Calculated properties

DFT-LDA gives MgHgTe₂ (space group Cm) a cell volume per atom of 32.3 Å^3/atom.
GGA-PBEsol gives SnSiGe2 (space group P3m1) (at 6 GPa) a cell volume per atom of 22.8 Å^3/atom.
r2SCAN+SOC gives antiperovskite Sr₃SnO a cell volume per atom of 27.2 Å^3/atom.
GGA-PBEsol gives AgLa₂Y (space group P4mm) a cell volume per atom of 28.8 Å^3/atom.
r2SCAN+D3(BJ) gives SrCaMgPAs (space group Cmc2₁) a cell volume per atom of 25.4 Å^3/atom.
HSE06 hybrid DFT predicts that Sn2SeS (space group C2/m) has a cell volume per atom of 25.9 Å^3/atom.
r2SCAN meta-GGA gives Sc₂HfSnC (space group P4/mmm) a cell volume per atom of 18.3 Å^3/atom.
In the lab, unstrained V2B3 (Cmcm) shows a volume of 8.41 Å³/atom (diffraction). PET-OMat-S (machine-learned potential) gives V₂B₃ (space group Cmcm) (+3% uniaxial strain along [100]) a cell volume per atom of 8.5 Å^3/atom.
r2SCAN-L gives Zr₂NbRh (space group P4/mmm) a cell volume per atom of 19.1 Å^3/atom.
HSE06 hybrid DFT gives CaTi₂Ir₂ (space group I4/mmm) (at 2.5 GPa) a cell volume per atom of 18.9 Å^3/atom.
MACE-MPA-0 (machine-learned potential) gives BaAg₄Sb₂ (space group R3̄m) a cell volume per atom of 25.2 Å^3/atom.
r2SCAN meta-GGA gives CaB₂GeO₆ (space group R3̄) a cell volume per atom of 10.0 Å^3/atom.
MACE-MPA-0 (machine-learned potential) gives Cu₃VS₃Se (space group R3m) a cell volume per atom of 20.6 Å^3/atom.
HISS gives IrSbTe (space group Pmn21) a cell volume per atom of 22.6 Å^3/atom.
r2SCAN meta-GGA predicts that BeZnTe2 (space group Pmn21) (+2.4% uniaxial strain along [001]) has a cell volume per atom of 25.7 Å^3/atom.
AM05 gives Ge₂N₂S (space group I4/mmm) a cell volume per atom of 15.8 Å^3/atom.
r2SCAN meta-GGA predicts that Ir₃Au (space group R3̄m) has a cell volume per atom of 15.0 Å^3/atom.
mBEEF gives SnSi₆C (space group P3m1) (at 5 GPa) a cell volume per atom of 18.1 Å^3/atom.
MS-B86bl predicts that Ru2Al7 (space group P-31m) has a cell volume per atom of 15.0 Å^3/atom.
GGA-PBEsol gives W₂Co₆Al₃Cu (space group I4mm) a cell volume per atom of 11.6 Å^3/atom.
rVV10 gives Sn₃ZnO₄ (space group Amm2) (-2% biaxial strain in the (001) plane) a cell volume per atom of 18.0 Å^3/atom.
r2SCAN+D3(BJ) predicts that Pt₂Al₃ (space group P3̄m1) has a cell volume per atom of 15.7 Å^3/atom.
vdW-DF-cx predicts that LiYCl₄ (space group C2/m) (+2% uniaxial strain along [010]) has a cell volume per atom of 24.4 Å^3/atom.
DFT-LDA gives Y₂Zn₃Al (space group Cm) a cell volume per atom of 18.8 Å^3/atom.
r2SCAN meta-GGA gives TiHfMoC₃ (space group Imm2) a cell volume per atom of 10.9 Å^3/atom.
BEEF-vdW predicts that Ba₂PtAu (space group Amm2) has a cell volume per atom of 33.1 Å^3/atom.
SCAN+rVV10 gives Pt₃STe₄Se (space group R3) a cell volume per atom of 22.6 Å^3/atom.
HSEsol gives Rb₂Cu₂HfS₄ (space group C222) a cell volume per atom of 23.7 Å^3/atom.
SCAN predicts that HfAuAl (space group F4̄3m) (-0.5% biaxial strain in the (001) plane) has a cell volume per atom of 19.8 Å^3/atom.
DFT-LDA predicts that CaRh3SiGe (space group P-6m2) has a cell volume per atom of 16.1 Å^3/atom.
HSE06 hybrid DFT predicts that Pb₆MgSe₇ (space group I4/mmm) has a cell volume per atom of 28.5 Å^3/atom.
GGA-PBEsol gives Na₃HF₂ (space group Immm) (+0.8% uniaxial strain along [001]) a cell volume per atom of 12.8 Å^3/atom.